Crystal  Symmetry  System  Functional  Result  experiment
orthorhombic ScZrNO2  Imma, #74  -  LDA  calculated VBM–CBM gap 0.29 eV  -
monoclinic In4Sn3PbTe4  Pm, #6  -  r²SCAN+D3(BJ)  crystallographic density Dx 5.822 g/cc; nearest-neighbor distance averaged over all atoms 2.824 Å; a 7.759 Å; lattice parameter b 4.482 Å; cell parameter along the c axis 12.83 Å; lattice angle β of the conventional cell 101.6 degrees  -
tetragonal CoNi12Ag3  P4/mmm, #123  -  HSE12s  calculated VBM–CBM gap 0.00 eV  -
orthorhombic TaReTe4  Pmmn, #59  -  optB88-vdW  calculated VBM–CBM gap 0.56 eV  -
tetragonal MgSc2Ni  P4/mmm, #123  -  BEEF-vdW  cell volume per atom 19.9 Å^3/atom  -
C6N4  P21/c  -0.8% biaxial strain in the (010) plane  PBEsol+D3(BJ)  calculated smallest valence-to-conduction band gap at the same k-point 2.090 eV  -
cubic NbRh2Al  Fm-3m, #225  -  MS1  heat of formation -0.71 eV per atom  -
Ca2Co3Ge2  Pmma  -  PBE  cell volume per atom 18.4 Å^3/atom  -
trigonal Pd2In3  P-3m1, #164  +1.2% equibiaxial strain in (0001)  r2SCAN  mean density of states in a window of roughly ±0.2 eV centred on EF 0.281 states/eV per atom; half-trace of the in-plane stress tensor (compression negative) 2.118 GPa  -
tetragonal KV2S2O  P4/mmm, #123  -  PBEsol  bulk modulus 65 GPa  -
monoclinic C4H4N8  P21/c, #14  P = 6 GPa  rVV10  cell volume per atom 8.4 Å^3/atom  C4H4N8 (P21/c) at ambient pressure: volume 10.39 Å³/atom (93 K, diffraction)
tetragonal GdScSi  I4/mmm, #139  -  PET-OMat-S (machine-learned potential)  cell volume per atom 23.2 Å^3/atom  -